First-principles data

According to r²SCAN-L, Be₅SSe₄ [#160] has a reciprocal of the direction-averaged inverse hole effective mass of 0.435 m0.
According to DFT (PBEsol), wurtzite InSb has a lowest q = 0 optical phonon frequency ν_opt (minus sign if imaginary) of 28.52 1/cm, a mean phonon thermal conductivity κ_ph at a temperature of 300 K of 10.38 W/(m·K), a phonon thermal conductivity κ_ph in the plane normal to c at 300 K of 10.07 W/(m·K), a κ_L,c(300 K) of 11.01 W/(m·K) and an average lattice thermal conductivity of the isotopically pure crystal at 300 K of 10.43 W/(m·K). When InSb (F-43m) is measured, the thermal conductivity is 0.18 W/(cm K) (300 K). When InSb (cubic, F-43m) is measured, the thermal conductivity is 0.17 W/(cm K) (300 K). When InSb (sphalerite, F-43m) is measured, the thermal conductivity is 16 W/(m K) (300 K).
According to HISS, Ga₄HgZnAg₂La₂ [#21] has a volume of 21.1 Å3/atom.
At the hybrid DFT (HSE06) level, ZnHgO2 [C2/c] (-1.5% biaxial strain in the (001) plane) shows a calculated energy gap of 2.33 eV.
At the DD-r²SCANH level, AlSnKF₆ [#1] shows a calculated energy gap of 8.19 eV.
According to DFT (r2SCAN), L12 CuAu₃ (ε_biax = -2% in the (110) plane) has a D_calc of 17.01 g/cm³, an average nearest-neighbor distance ⟨d_NN⟩ of 2.779 Å, a shortest Au–neighbor distance in the first coordination shell of 2.779 Å, a longest center-to-vertex distance in the Au coordination polyhedron of 2.924 Å and an out-of-plane strain normal to (110) of 3.081 %.
According to DFT (r2SCAN), InGaS2Te [Cc] (remark: doubtful) has a reciprocal of the direction-averaged inverse hole effective mass of 1.917 m0.
At the DFT (PBEsol) level, Ru₂TbB₂ [#139] (uniaxial [110] strain of -1%) shows a D(E) averaged from about 0.2 eV below to about 0.2 eV above E_F of 1.668 states/eV per atom, a DOS spin polarization near E_F of -63.73 %, a largest atomic spin magnetic moment of 5.960 μ_B, a strain energy E_s of 1.010 meV/atom and a uniaxial stress (tension positive) of -2.150 GPa.
According to hybrid DFT (HSE06), SnNiO₃ [#148] (uniaxial [11-20] strain of -0.75%) has a lowest q = 0 optical phonon frequency ν_opt (minus sign if imaginary) of 150.0 1/cm.
At the DFT (PBEsol) level, SnAu₂Sb [#166] shows a volume of 22.5 Å3/atom.
According to PBEsol+D3(BJ), zinc-blende GaN [F-43m] (-3% biaxial strain in the (110) plane) has a volume of 11.2 Å3/atom. When unstrained GaN (P63mc) is measured, the volume is 11.52 Å³/atom (diffraction).
According to DFT (LDA), Ga₅InAs₆ [#157] (uniaxial [11-20] strain of -3%) has a calculated energy gap of 0.00 eV.
According to MACE-MPA-0 (machine-learned potential), PtAg [#129] has a lowest q = 0 optical phonon frequency ν_opt (minus sign if imaginary) of 70.94 1/cm.
At the HISS level, HfGeP [P4/nmm] shows a compression modulus of 135 GPa.
At the PET-MAD-S 1.6 (machine-learned potential) level, PbGe₂ [#164] shows a compression modulus of 48 GPa.
At the SOGGA11-X level, Pb₄S₂SeTe [#160] shows a calculated energy gap of 2.13 eV.
According to r²SCAN+SOC, GaAuSr₄ [#123] has a volume of 36.8 Å3/atom.
At the DFT (r2SCAN) level, Sr₃GeO₅ [#215] shows an a-axis length of 5.303 Å, a D_calc of 4.625 g/cm³ and an average nearest-neighbor distance ⟨d_NN⟩ of 2.112 Å.
At the DFT (LDA) level, LuScO₃ [#187] shows an electron effective mass of 0.43 m0.
According to MS-B86bl, TiZr2MoN4 [P3m1] (on the lattice of TiNb2MoN4) has a net magnetic moment μ of 0.08 μB per atom.
According to DFT (LDA), AlNiRuTi [#216] has a D(E) averaged from about 0.2 eV below to about 0.2 eV above E_F of 0.719 states/eV per atom and a mean carrier speed at the Fermi energy of 3.362 10⁵ m/s.
At the DFT (PBEsol) level, HgAg₄ [#71] shows a compression modulus of 110 GPa.
According to DFT (PBEsol), GaPV₂O₈ [#12] (fixed AlGaV₂O₈ cell) has a net magnetic moment μ of 0.17 μB per atom.
According to PBE0, NaICl₂ [#15] (ε_biax = +2% in the (001) plane) (remark: without LO-TO splitting) has a highest Γ-point phonon frequency of 271 1/cm.